Crystal	Space group	System	Theory	Remark	Result	expt.
NiZrGeAs	No. 129	under 2 GPa	DFT-PBEsol	-	calculated energy band gap 0.00 eV	-
C4H12Br6O4Ta2	No. 2	-3% (001) biaxial strain	HSE06+D3	-	unit-cell parameter a 6.433 Å; cell parameter along the b axis 7.040 Å; c lattice constant 9.603 Å; density 3.913 g cm⁻³; mean nearest-neighbour distance 1.490 Å; shortest Ta–neighbor distance in the first coordination shell 1.813 Å	C4H12Br6O4Ta2 (P-1): a = 6.51, b = 7.174, c = 9.206 Å (100 K, X-ray diffraction, on the paper's own axes)
ordered In0.5Ga0.5BAs2	No. 8	under 2.5 GPa	SCAN	-	calculated minimum direct band gap 0.402 eV	-
ZnZr	Pm-3m	-	DFT-r2SCAN	-	calculated energy band gap 0.00 eV	-
HfFeBC	No. 129	-	DFT-HSE06	not the ground state; doubtful: it includes the strain energy of another functional's geometry	enthalpy of formation -0.46 eV/atom	-
NbC	No. 71	same cell size and shape as NbB	PET-OMat-S (machine-learned potential)	-	bulk modulus B0 262 GPa	NbC (Fm-3m): bulk modulus = 281 GPa (powder, synchrotron X-ray diffraction in a diamond anvil cell to 38 GPa)
Hf2SnS2Se4	No. 156	under 1 GPa	PET-OMat-S+D3(BJ) (machine-learned potential)	-	average volume per atom 23.2 Å^3/atom	-
Ti3VS6Se2	No. 156	same cell size and shape as W3VS6Se2	DFT-r2SCAN	-	DOS within ~0.4 eV of EF 0.335 states/eV per atom; spin polarization around the Fermi energy 3.27 %; maximum local spin moment 0.951 μ_B	-